DFT results

Crystal & Symmetry & Case & Theory & Remark & Calculated least direct gap [eV] & measured \\
\hline
PtSe2 & P-3m1 & - & DFT-HSE06 & it relaxed far from the starting structure & 1.74 & - \\
penroseite (nickel diselenide) & - & - & r2SCAN0 & - & 3.01 & - \\
clausthalite (lead monoselenide) & - & - & DFT-PBEsol & - & 0.15 & smallest direct gap = 0.29 eV (rocksalt, 300 K) \\
wurtzite-stannite copper cadmium germanium sulfide & - & - & optB86b-vdW & - & 0.38 & band gap = 2.05 eV (orthorhombic wurtzite-like, quoted from earlier experiment) \\
chalcopyrite copper aluminium disulphide & - & - & HSE06+D3 & - & 3.14 & band gap = 3.49 eV (chalcopyrite, direct) \\
scheelite SrWO4 & I41/a & on the r2SCAN structure & DD-r2SCANH with spin-orbit coupling & - & 7.55 & - \\
Ba1 Na1 O9 P3 & P2$_1$2$_1$2$_1$, no. 19 & r2SCAN-optimized structure & evGW0 & - & 9.66 & - \\
chalcopyrite copper gallium ditelluride & I-42d, no. 122 & geometry optimized at the r²SCAN+rVV10 level & HISS & - & 1.77 & band gap = 1.23 eV (chalcopyrite) \\